First-principles data

compound & space group & system & observed & theory & result \\
\hline
Nb2InC MAX phase & P63/mmc & +0.75% biaxial strain in the (11-20) plane & unstrained Nb2InC (P63/mmc): a = 3.172, c = 14.37 Å (powder), density 8.3 g/cm³ & r²SCAN & cell parameter a 3.196 Å; c 14.55 Å; D$_{calc}$ 8.114 g cm⁻³; mean NN distance 2.407 Å; shortest In–X distance (X in the first shell) 3.060 Å; longest In bond length in the first coordination shell 3.196 Å \\
cubic ruthenium monosilicide & F$\bar{4}$3m, cubic & - & - & PBE & volume 18.8 Å^3/atom \\